Simulation summary

1. rock-salt GaN (Fm-3m): GFN1-xTB (tight binding) average volume per atom 11.0 Å^3/atom; vs lab value: GaN (P63mc): volume = 11.52 Å³/atom (diffraction)
2. simple cubic elemental antimony: LAK average volume per atom 31.7 Å^3/atom; vs lab value: volume = 31.55 Å³/atom (diffraction)